DFT results

Crystal & Space group & Case & Functional & Remark & Result & observed \\
\hline
trigonal Sn2GeTe3 & P-3m1, No. 164 & -1% (11-20) biaxial strain & PBE & doubtful: the gap is so narrow that the bands may be crossed or inverted & theoretical minimum direct energy gap 0.095 eV & - \\
monoclinic MnFeB2 & P21/m, No. 11 & -0.5% (001) biaxial strain & PBE & - & theoretical band gap E_g 0.00 eV & - \\
ZrW2N3 & C2/m & - & PBE & - & D(E) averaged from about 0.4 eV below to about 0.4 eV above E_F 0.516 states/eV per atom & - \\
Hf & Fm-3m & - & PBE & - & shear sound speed (polycrystalline) 1.873 km s⁻¹; Debye temperature from elastic constants 220.8 K & Hf (P63/mmc): Debye temperature = 252 K (low-temperature value); Hf (hcp, P63/mmc): transverse speed of sound = 2 km/s \\
orthorhombic CoCu & Pmm2, No. 25 & - & PET-OMat-S (machine-learned potential) & - & volume per atom 11.3 Å³ per atom & - \\
LaCuOS & P4/nmm & - & PBEsol & - & unit-cell edge length a 3.936 Å; c lattice constant 8.380 Å; mass density 6.408 g/cm³; ⟨d_NN⟩ 2.360 Å; smallest first-neighbour distance of sulfur 2.381 Å; longest S bond length in the first coordination shell 2.381 Å & a = 3.996, c = 8.517 Å (powder, X-ray diffraction), density = 6.14 g/cm³ (measured density) \\
tetragonal La2YScO6 & P4/mmm, No. 123 & under 3 GPa pressure & PBEsol & - & volume per atom 14.1 Å³ per atom & - \\
Mg3ZnSe4 & Cm & - & PBE & - & shear sound speed (polycrystalline) 2.204 km s⁻¹; Debye temperature from elastic constants 248.2 K & - \\
trigonal Ti3Mo3Al2C4 & P-3m1, No. 164 & - & PET-MAD-S 1.6 (machine-learned potential) & - & arithmetic mean of the Voigt and Reuss shear moduli 106.8 GPa; Hill Young's modulus E_H 262.7 GPa; single-crystal elastic constant C11 281.1 GPa; single-crystal elastic constant C12 81.99 GPa; single-crystal elastic constant C13 112.1 GPa; single-crystal elastic constant C33 283.8 GPa & - \\
trigonal Hf2S2TeSe & P3m1, No. 156 & - & PBE+D3(BJ) & - & theoretical band gap E_g 0.00 eV & - \\
tetragonal CdSiF6 & P4/mmm, No. 123 & - & rev-vdW-DF2 & - & volume per atom 17.4 Å³ per atom & - \\
LiV2O4 & Fd-3m & - & CHGNet 0.3.0 (machine-learned potential) & - & volume per atom 10.7 Å³ per atom & volume = 10.00 Å³/atom (295 K, diffraction) \\
tetragonal Fe2Pt3Co3 & P4mm, No. 99 & - & r²SCAN & - & magnetic moment 1.56 μB per atom & - \\
orthorhombic NbTaSi2 & Pmm2, No. 25 & [001] axis strained uniaxially by -3% & PBEsol & - & longest Ta bond length in the first coordination shell 3.278 Å; mean lateral strain ε_lat 0.824 % & - \\
orthorhombic In2Ga2SeTe3 & Fmm2, No. 42 & -2.25% (001) biaxial strain & PBE & - & strain energy E_s 5.418 meV/atom; mean biaxial stress (tension positive) -1.302 GPa & - \\
GaN & - & +1.6% (10-10) biaxial strain & Tersoff (force field) & - & strain energy E_s 6.614 meV/atom; mean biaxial stress (tension positive) 5.792 GPa & - \\
trigonal V2SeTe3 & P-3m1, No. 164 & lattice fixed to that of W2SeTe3 & PBE+D3(BJ) & - & magnetic moment 0.28 μB per atom & - \\
tetragonal ZrAl & P4/mmm, No. 123 & [001] axis strained uniaxially by +1.6% & PBEsol & - & D(E) averaged from about 0.2 eV below to about 0.2 eV above E_F 0.754 states/eV per atom; average v_F 4.906 10⁵ m/s; strain energy E_s 1.432 meV/atom; axial stress under uniaxial loading (tensile positive) 1.532 GPa & - \\
tetragonal SrCaHf2O6 & P4/mmm, No. 123 & under 3 GPa pressure & LAK & - & volume per atom 13.7 Å³ per atom & - \\
wurtzite MgO & P63mc & +2.25% shear strain between [1-100] and [11-20] & WC & - & theoretical band gap E_g 3.37 eV & unstrained MgO (Fm-3m): band gap = 7.8 eV \\
InN & - & - & PET-OMAD-S (machine-learned potential) & without LO-TO splitting & highest Γ-point phonon frequency 555 cm^-1 & InN (F-43m): highest zone-centre phonon = 457 cm⁻¹ (film, Raman scattering) \\
hexagonal Cr6AlSiC4 & P-6m2, No. 187 & - & PET-OMat-S (machine-learned potential) & - & single-crystal elastic constant C44 119.5 GPa; Poisson's ratio ν_H in the Hill approximation 0.255; longitudinal sound speed in the polycrystalline material 7.911 km s⁻¹; shear sound speed (polycrystalline) 4.538 km s⁻¹; Debye temperature from elastic constants 694.4 K & - \\
monoclinic YGaAl2O6 & Cm, No. 8 & - & LDA & - & theoretical minimum direct energy gap 3.276 eV & - \\
Ge & - & nanosheet & PBE & - & ⟨d_NN⟩ 2.371 Å; vertical distance between the top and bottom atoms 0.000 Å; unit-cell edge length a 4.107 Å; mean bond length between the Ge site and its 3 nearest neighbours 2.371 Å & - \\